Calculations on W2MoCo (R-3m) with EAM (force field) yield an atomic volume of 15.9 Å³/atom.

Calculations on NaLiZnTe2 (P3m1) with GLLB-SC yield a hole conductivity effective mass (directional harmonic mean) of 0.446 m_0.

With r²SCAN, we obtain for Sc2GaAl3 (R-3m) a theoretical band gap of 0.00 eV.

Calculations on LiYPo2 (R-3m) with PET-MAD-S 1.6 (machine-learned potential) yield a C44 of 10.00 GPa, a Poisson's ratio (Voigt–Reuss–Hill average) of 0.284, a speed of sound (longitudinal, polycrystalline) of 2.807 km/s, a polycrystalline transverse sound velocity of 1.540 km/s and a θD^el of 163.4 K.

Calculations on LaInHgS3 (Cmcm) with r²SCAN yield a θD^el of 169.1 K.

With SevenNet-l3i5 (machine-learned potential), we obtain for GdPd2In3 (P6/mmm) a C44 of 27.30 GPa, a Poisson's ratio (Voigt–Reuss–Hill average) of 0.364, a speed of sound (longitudinal, polycrystalline) of 3.804 km/s, a polycrystalline transverse sound velocity of 1.758 km/s and a θD^el of 211.2 K.

With r²SCAN, we obtain for Zr3O (P6322) (at 10 GPa) a dilatation ΔV/V of -6.118 %.

With rMS-RPBEl, we obtain for La3GeN (Pm-3m) a heat of formation of -0.87 eV/atom.

Calculations on PdCu6Al7 (P2/m) with vdW-DF yield a theoretical band gap of 0.00 eV.

With GGA-PBEsol, we obtain for YbHg2P2 (P-3m1) (remark: doubtful) a C11 of 118.8 GPa.

As measured, C26H18Se2 (P-1) has a volume of 11.06 Å³/atom (292 K, diffraction). With rVV10, we obtain for C26H18Se2 (P-1) (remark: doubtful: the cell isn't fully relaxed) an atomic volume of 10.4 Å³/atom.

With LDA, we obtain for SiSSe (P21/c) (uniaxial strain ∥ [001]: +1%) a hole conductivity effective mass (directional harmonic mean) of 1.321 m_0, an energy relative to the unstrained structure of 0.263 meV atom⁻¹ and an axial stress under uniaxial loading (tensile positive) of 0.545 GPa.

With GGA-PBEsol, we obtain for MgIr2Sn2 (Pmmn) a bulk modulus K of 140 GPa.

Calculations on O1-nickel(IV) oxide (P-3m1) (uniaxially strained by +1.6% along [1-100], zero transverse strain) with r²SCAN+D3(BJ) yield an energy relative to the unstrained structure of 2.994 meV atom⁻¹ and an axial stress under uniaxial loading (tensile positive) of 6.090 GPa.

With HSEsol, we obtain for MnSn2TaO8 (Immm) a largest local magnetic moment (spin contribution) of 3.517 μ_B.

Calculations on Co2NiRuAl4 (Pmm2) with GGA-PBEsol yield a bulk modulus K of 194 GPa.